First-principles data

MgZn₂Ga₂O₆ (R3m, No. 160) | PBEsol+U | calculated band gap: 2.1 eV
fluorite-type strontium dichloride (Fm3̄m, No. 225), -2.4% uniaxial deformation along [110] | rVV10 | calculated band gap: 4.9 eV [expt.: unstrained SrCl2 (Fm-3m): band gap 7.5 eV (Cl K and L2)]
La2PtPdP2 (P-6m2), +2% biaxial strain in the (0001) plane | WC | calculated band gap: 0.0 eV
V₅Mo (P2/m, No. 10) | r2SCAN+rVV10 | calculated band gap: 0.0 eV
NbP2 (C2/m) | HISS+SOC | calculated band gap: 0.0 eV
ordered Mg₀.₇₅Zn₀.₂₅O (C2/m, No. 12), (010)-plane biaxial strain: +0.8% | PBEsol+D3(BJ) | calculated band gap: 3.2 eV
MoTe₂ (molybdenum(IV) telluride) (P6̄m2, No. 187), (0001)-plane biaxial strain: +1% | RS-DDH | calculated band gap: 1.3 eV [expt.: unstrained MoTe2 (2H, P63/mmc): band gap 1.0 eV]
Ba2RhVO6 (Fm-3m), on the lattice of Ba2RhNbO6 | rSCAN | calculated band gap: 0.4 eV
KGeSb (P3m1, No. 156) | HSE06 | calculated band gap: 0.6 eV
Sr₂LaSi₆ (P6/mmm, No. 191) | HSE06 | calculated band gap: 0.0 eV
Ge₂S₃ (C2/m, No. 12) | LDA | calculated band gap: 0.0 eV
BeTe (beryllium telluride) (P4₂/mnm, No. 136) | evGW0@r2SCAN | calculated band gap: 3.1 eV [expt.: BeTe (F-43m): band gap 2.8 eV]
NiPt2Se6 (R-3) | OFR2 | calculated band gap: 0.0 eV
LiHfIrSn (F4̄3m, No. 216) | HSE06 | calculated band gap: 2.3 eV
NaScCdF₆ (P3, No. 143) | HSE06 | calculated band gap: 7.4 eV
alpha-quartz GeO2 (P3121) | HSE06 | calculated band gap: 5.5 eV [expt.: band gap 6.6 eV (hexagonal, quartz type)]
NbVN₂ (P6̄, No. 174) | PBEsol+DMFT | calculated band gap: 0.0 eV
NbRuMo₄ (P3m1, No. 156) | HISS | calculated band gap: 0.0 eV
CaAuO2 (C2/m), on the lattice of SrAuO2 | HSE06 | calculated band gap: 2.6 eV
Hf3Te (Pm-3m) | r2SCAN | calculated band gap: 0.0 eV
MgTi₃N (Pm3̄m, No. 221) | r2SCAN | calculated band gap: 0.0 eV
Ag₂CdGeSe₃Te (Cm, No. 8), (010)-plane biaxial strain: -0.8% | HSEsol | calculated band gap: 0.7 eV
La2CoIrGe2 (P-4m2) | PBEsol+DMFT | calculated band gap: 0.0 eV
HfSnO₄ (Cmmm, No. 65), (001)-plane biaxial strain: -0.5% | HSE06 | calculated band gap: 4.2 eV